Simulation summary

According to PBE+D3(BJ), NbNBr (P-3m1) has a mean atomic volume of 17.3 Å³/atom.
According to PBE+D3(BJ), cadmium chloride (CdCl2) (R-3m, #166) (on the lattice of CdBr2) (remark: doubtful) has a Voigt-Reuss-Hill Poisson ratio ν_VRH of 0.208.
According to PBE, Co6LiP4 (P-6m2, #187) (-1% biaxial strain in the (11-20) plane) has a DOS within ~0.4 eV of EF of 0.585 states/eV per atom, a strain energy per atom of 2.716 meV/atom and a mean in-plane normal stress in the tension-positive convention of -3.792 GPa.
At the PBE level, NiCo2O4 (Fd-3m) (remark: doubtful: it includes the strain energy of another functional's geometry) shows a ΔHf of -0.98 eV per atom.
At the PET-OMat-S (machine-learned potential) level, Zn3Ni3Ge2 (Pm, #6) (+1% biaxial strain in the (001) plane) shows a strain energy per atom of 1.283 meV/atom and a mean in-plane normal stress in the tension-positive convention of 1.597 GPa.
According to PBEsol, AlGa2As3 (P3m1, #156) (-1.5% biaxial strain in the (0001) plane) (remark: without LO-TO splitting) has an ω_max(Γ) of 369 cm-1.
At the HSE06@PBE level, MgZnO2 (Cm) (+2.4% uniaxial strain along [010]) shows a calculated smallest valence-to-conduction band gap at the same k-point of 3.625 eV. Measurements on MgZnO2 (alloy, P63mc) find a band gap of 4.5 eV (film).
According to PBEsol, Fe2NiSi (F-43m) (at 5 GPa) has a mean atomic volume of 10.5 Å³/atom.
According to revPBE, Ba2BiTaO6 (P4/mmm) (remark: doubtful: it includes the strain energy of another functional's geometry) has a ΔHf of -2.30 eV per atom.
According to PBE0@PBE, ZnCdMg2O4 (Pm, #6) (+2% biaxial strain in the (001) plane) has a calculated Eg of 3.48 eV.
According to PET-MAD-S 1.6 (machine-learned potential), GaScO3 (Pnma, #62) (+1.5% uniaxial strain along [001], other dimensions held) has a strain energy per atom of 2.350 meV/atom and a σ_uniaxial (tensile > 0) of 4.970 GPa.
At the LDA level, Co2Rh (C2/m, #12) shows a DOS within ~0.2 eV of EF of 1.630 states/eV per atom, a spin polarization P close to the Fermi level of -6.22 % and a highest spin moment of any atom of 1.521 μ_B.
According to PBEsol, CuSbS2 (Amm2) has a calculated Eg of 0.00 eV. Measurements on CuSbS2 (Pnma) find a band gap of 1.5 eV (direct, p-type).
According to PBEsol, SnSi2O6 (C2/c, #15) (+1% biaxial strain in the (100) plane, other dimensions held) has a calculated smallest valence-to-conduction band gap at the same k-point of 3.191 eV.
At the rSCAN level, Nb7NiSi8 (Pm) (remark: doubtful: it includes the strain energy of another functional's geometry) shows a ΔHf of -0.52 eV per atom.
At the MS2 level, FeZrCaSrO6 (F-43m, #216) shows a calculated Eg of 0.00 eV.
At the r2SCAN level, AlNbTiC (P-3m1, #164) (P-3m1 order with 17% unlike pairs) shows a mean atomic volume of 14.2 Å³/atom.
At the MEAM (force field) level, CoFe7 (P2/m, #10) (+1.6% biaxial strain in the (100) plane) shows a mean atomic volume of 11.9 Å³/atom.
According to PET-OMAD-S+D3(BJ) (machine-learned potential), W2Mo2S3Se5 (P3m1) has a mean atomic volume of 17.8 Å³/atom.
At the PBE level, Nb2CN (P4/nmm) (-0.8% uniaxial strain along [001]) shows a mean atomic volume of 11.0 Å³/atom.
At the EAM (force field) level, Al3Ni5 (Cmmm, #65) (-2% biaxial strain in the (001) plane) shows a mean atomic volume of 10.9 Å³/atom.
At the MS2 level, Ge5S2SeTe2 (I4mm, #107) shows a calculated Eg of 0.39 eV.
According to MACE-MPA-0 (machine-learned potential), BiScBa2O6 (P4/mmm, #123) has a mean atomic volume of 15.5 Å³/atom.
At the SevenNet-l3i5 (machine-learned potential) level, HgMg2O3 (Immm, #71) shows a polycrystalline shear modulus in the Voigt-Reuss-Hill approximation of 43.78 GPa and a VRH Young's modulus of 119.3 GPa.